First-principles data

According to DFT (PBEsol), rhombohedral La2Co2Si (R-3m) (remark: doubtful: the cell is unstable against strain in DFT) has an elastic constant C11 of 63.62 GPa, an elastic constant C12 of 74.45 GPa, an elastic constant C13 of 3.63 GPa, an elastic constant C33 of 43.05 GPa and an elastic constant C44 of -7.66 GPa.

According to DFT (PBEsol), Ba2MgN2 (I4/mmm) has a cell volume per atom of 23 Å^3/atom.

According to HSE06 hybrid DFT, cubic SrCu3Ge4O12 (Im-3) (on the lattice of SrCu3Sn4O12) has a magnetization M of 0.1 μ_B/atom.

At the DFT (PBEsol) level, tetragonal ZrNi2Si2 (I4/mmm) (+2% biaxial strain in the (001) plane) shows a cell volume per atom of 14 Å^3/atom. When unstrained ZrNi2Si2 (I4/mmm) is measured, the volume is 13.61 Å³/atom (diffraction).